ThCr2Si2-type BaZn2As2, start: HSE06 by GW (G₀W₀@HSE06) → calculated E_gap 0.59 eV [measured: band gap 0.23 eV (tetragonal ThCr2Si2-type (beta), ceramic, four-probe dc conductivity)]
tetragonal RbPtGa4Ge2 in P4/mmm by r2SCAN+rVV10 → shear modulus of elasticity 20 GPa, Young's modulus E 51 GPa
rhombohedral KLa3Te4 in R-3m by r2SCAN → magnetization M 0.00 μB/atom
hexagonal In3GaN4 in P6_3mc by HSE06+D3 → magnetization M 0.00 μB/atom